DFT (r2SCAN) predicts that MnFe3B4 in Pmm2 has a magnetization M of 1.04 μB/atom.
DFT-PBEsol gives Ti3Si5Ge in C2 (-1.5% uniaxial strain along [100]) a DOS within ~0.2 eV of EF of 0.418 states/eV per atom, a strain energy per atom of 3.153 meV atom⁻¹ and a stress along the uniaxial loading direction (positive for tension) of -4.882 GPa.
DFT-PBEsol predicts that Al₂Cu₃La in P6/mmm, #191 (remark: doubtful) has a DOS within ~0.2 eV of EF of 0.445 states/eV per atom.
DFT (LDA) gives gallium ferrite in P6₃/mmc, #194 (↑↑ spin arrangement) a magnetization M of 0.97 μB/atom. Experiment gives FeGaO3 (orthorhombic Pc2_1n, Pna21) a saturation moment per atom of 0.09 μB (ceramic, 5 K, vibrating sample magnetometry).